* tetragonal Ti₃In (I4/mmm, #139): r²SCAN largest local moment 0.79 μB, net magnetization 0.00 T, abs(P(E_F)) 0.00 %
* orthorhombic ThTe₂S (Cmcm, #63): r2SCAN+rVV10 theoretical energy gap 0.00 eV
* monoclinic Pd₅As₂Se₈ (C2/c, #15): HSE theoretical energy gap 0.69 eV
* tetragonal CsLiCu₂Se₃ (P4₂/mmc, #131): r²SCAN lowest of the three principal plasma energies 1.95 eV, second-largest principal plasma energy ħω_p as a fraction of the largest 1, α_sol (flat surface) 65 %, visible light transmittance of a film 200 nm thick 25 %, −ε′/ε″ (555 nm) 0.00, R at 555 nm 4 %
* stibnite Sb₂S₃: r2SCAN+rVV10 cell volume per atom 24.7 A^3/atom; vs measured: volume 24.16 Å³/atom (diffraction)
* vacancy-ordered double perovskite Cs₂SnI₆: HSE theoretical energy gap 0.95 eV
* tetragonal Zr₂CuAu₃ (P4mm, #99): a learned potential, on a structure that the potential relaxed and DFT didn't volume after relaxation with a machine-learning interatomic potential instead of DFT 17.45 A^3/atom, MLFF formation energy E_form of the MLFF-optimised structure without DFT re-optimisation -0.487 eV/atom, MLP-predicted formation energy with respect to competing phases for a structure relaxed by the MLP only, without DFT 46 meV/atom
* triclinic K₃V₅O₁₄ (P1̄, #2): HSE theoretical smallest direct band-gap energy E_g,dir 3.72 eV
* orthorhombic IrOs₂Te₆ (Pnma, #62): r²SCAN ΔH_f -0.19 eV/atom
* trigonal Mo₄Al₃Ge₅ (P3₂12, #153): r²SCAN calculated density 7.67 g/cm3, formation energy with respect to competing phases 5 meV/atom, E_coh 4.62 eV/atom, total DOS at the Fermi energy 0.62 per eV per atom
* monoclinic RhSiTe (P2₁/c, #14): HSEsol total magnetic moment per atom 0.00 μB per atom
* tetragonal Co₂OsSi₄ (I4₁/a, #88): r²SCAN calculated density 7.75 g/cm3, formation energy with respect to competing phases 144 meV/atom, E_coh 5.51 eV/atom, total DOS at the Fermi energy 0.01 per eV per atom
* orthorhombic YGaGe (Cmcm, #63): Meep, on r2SCAN WGP extinction ratio at 365 nm 31.9 dB, wire-grid polarizer transmittance at 365 nm 68 %
* monoclinic SrAlGeBO₆ (P2₁/c, #14): HSE theoretical smallest direct band-gap energy E_g,dir 5.99 eV
* ReTcB4 (Pmmn), (001) surface: r²SCAN surface energy per unit area 3.24 J m⁻²
* cinnabar-type HgSe: HSEsol total magnetic moment per atom 0.00 μB per atom
* Ag2SiO3 (Cmc21): HSE theoretical smallest direct band-gap energy E_g,dir 2.01 eV
* VS (P63/mmc): r²SCAN largest local moment 2.22 μB, net magnetization 0.00 T, energy of the lowest non-ferromagnetic order relative to the ferromagnetic state -354 meV per magnetic atom
* marcasite LiO₂: HSE theoretical energy gap 2.29 eV
* rhombohedral Cu₃₇Ga₉Si₆ (R3m, #160): r²SCAN B_0 150 GPa
* ZnGaAlSiN4 (I-4), temperature: 600, bands: hse06, doping: 21: r2SCAN's bands fitted to HSE06's (with spin-orbit coupling) band gap (+) or band overlap (−) of the band structure used, in HSE06 with SOC 4.21 eV
* hexagonal SiC (P6₃, #173), start: r²SCAN, carriers: holes: G0W0@r2SCAN m_h* (G0W0, lightest direction) 0.31 m_0, maximum directional hole effective mass (G₀W₀) 1.45 m_0, assured m*_DOS,h (G₀W₀) 0.83 m_0, G0W0 Fermi surface complexity factor for holes 1.4, assured N_v*K* for holes from single-shot GW 1.4
* trigonal Sc₃O₂N (P3̄m1, #164): anisotropic Eliashberg theory in r2SCAN r2SCAN superconducting critical temperature from the anisotropic Eliashberg equations 6.1 K
* hexagonal Hg (P6/mmm, #191): r2SCAN+rVV10 ΔH_f -0.01 eV/atom
* SOF2 (P212121): the Bethe-Salpeter equation for an X-ray absorption spectrum (on r2SCAN's bands) BSE absorption cross-section at the first S K-edge peak 0.76 Mb
* orthorhombic K₂LiVO₄ (P2₁2₁2₁, #19): GGA-PBEsol cell volume per atom 15.9 A^3/atom; vs measured: K2LiVO4 (C2/m): volume 15.24 Å³/atom (diffraction)
* D03 Fe3Be (Fm-3m): r²SCAN calculated density 6.75 g/cm3, E_coh 4.44 eV/atom, total DOS at the Fermi energy 0.634 per eV per atom
* trigonal GeSiHI (P3m1, #156): r2SCAN+rVV10 G 17 GPa, Young modulus 43 GPa
* monoclinic GeSe₂(100) (P2₁/c, #14): r2SCAN+rVV10 surface energy per unit area 0.13 J m⁻²
* CaZnO2 (R-3m): r²SCAN calculated density 4.94 g/cm3, formation energy with respect to competing phases 102 meV/atom, E_coh 4.63 eV/atom
* orthorhombic Tc₉Ni (Amm2, #38): r²SCAN calculated density 11.29 g/cm3, formation energy with respect to competing phases 29 meV/atom, total DOS at the Fermi energy 1.04 per eV per atom
* orthorhombic Ru₇IrO₁₆ (Immm, #71): r²SCAN total magnetic moment per atom 0.03 μB per atom